{"formula": "perovskite potassium trifluorozincate", "sg": "Pm3̄m, #221", "case": "at 3 gigapascals", "xc": "PBE0@PBE", "calculated smallest direct gap [eV]": 8.994}
{"formula": "AlB2N2P", "sg": "I-4m2", "xc": "GGA-PBE", "bulk modulus [GPa]": 207}
{"formula": "dhcp elemental silver", "case": "-4.5% (0001) biaxial strain", "xc": "GGA-PBEsol", "resistivity at 300 K [μΩ cm]": 1.6, "expt.": "unstrained Ag (Fm-3m): resistivity 1.59 μΩ cm (DC)"}
{"formula": "K₄IF₃", "sg": "Pm3̄m, #221", "xc": "PBE+D3(BJ)", "hole mass (harmonic mean over directions) [m_e]": 1.481, "shear modulus (Hill average) [GPa]": 11.86, "Young's modulus (Hill average) [GPa]": 30.08, "highest zone-centre vibration of the computed cell [cm⁻¹]": 262.3, "Poisson's ratio (Hill average)": 0.268, "longitudinal speed of sound in a polycrystal [km/s]": 3.878}
{"formula": "gamma titanium aluminide", "xc": "PET-MAD-S 1.6 (machine-learned potential)", "lowest optical phonon at the zone centre (negative if imaginary) [cm⁻¹]": 293.9}
{"formula": "SnW₃O₈", "sg": "Immm, #71", "xc": "RPBE", "remark": "doubtful: it includes the strain energy of another functional's geometry", "energy of mixing from SnO2 and WO2 in the P42/mnm structure [meV/atom]": 79.36}
{"formula": "alpha-tin", "case": "-0.8% (110) biaxial strain", "xc": "r2SCAN+SOC", "density of states within about 0.2 eV of the Fermi level [states/eV per atom]": 0.036}
{"formula": "Li2CaGeO4", "sg": "I-42m", "case": "+1.5% biaxial strain in the (001) plane", "xc": "GGA-PBE", "calculated band gap [eV]": 3.90}
{"formula": "SrMg₂Bi₂", "sg": "P3̄m1, #164", "xc": "BLYP", "volume [Å³/atom]": 34.1}
{"formula": "C40 tungsten disilicide", "xc": "r²SCAN", "volume [Å³/atom]": 13.4, "expt.": "WSi2 (I4/mmm): volume 13.48 Å³/atom (diffraction)"}
{"formula": "Ruddlesden-Popper Ba2SnO4", "sg": "I4/mmm", "case": "-0.8% uniaxial strain along [001]", "xc": "optB88-vdW", "volume [Å³/atom]": 17.2, "expt.": "unstrained Ba2SnO4 (I4/mmm): volume 16.17 Å³/atom (diffraction)"}
{"formula": "AlNbCO", "sg": "P3m1", "xc": "GGA-PBEsol", "lowest optical phonon at the zone centre (negative if imaginary) [cm⁻¹]": 122.0}
{"formula": "B2 TaMo", "xc": "GGA-PBEsol", "density of states within about 0.4 eV of the Fermi level [states/eV per atom]": 0.674, "shear modulus (Hill average) [GPa]": 88.23, "Young's modulus (Hill average) [GPa]": 236.7, "highest zone-centre vibration of the computed cell [cm⁻¹]": 229.5, "energy of mixing from Mo and Ta in the Im-3m structure [meV/atom]": -191.1, "Poisson's ratio (Hill average)": 0.341}
{"formula": "beta-lithium aluminide", "sg": "Fd3̄m, #227", "xc": "AM05", "density of states within about 0.4 eV of the Fermi level [states/eV per atom]": 0.185, "Drude plasma energy (mean over directions) [eV]": 3.077, "resistivity times mean free path, ρλ (mean over directions) [10⁻¹⁶ Ω m²]": 30.15}
{"formula": "WC-type molybdenum phosphide", "xc": "SevenNet-0 (machine-learned potential)", "volume [Å³/atom]": 14.6, "expt.": "volume 14.35 Å³/atom (diffraction)"}
{"formula": "zinc-blende aluminum arsenide", "sg": "F4̄3m, #216", "case": "at 0.5 gigapascals", "xc": "PET-OMat-S (machine-learned potential)", "volume [Å³/atom]": 23.4, "expt.": "AlAs (F-43m) at ambient pressure: volume 22.67 Å³/atom (diffraction)"}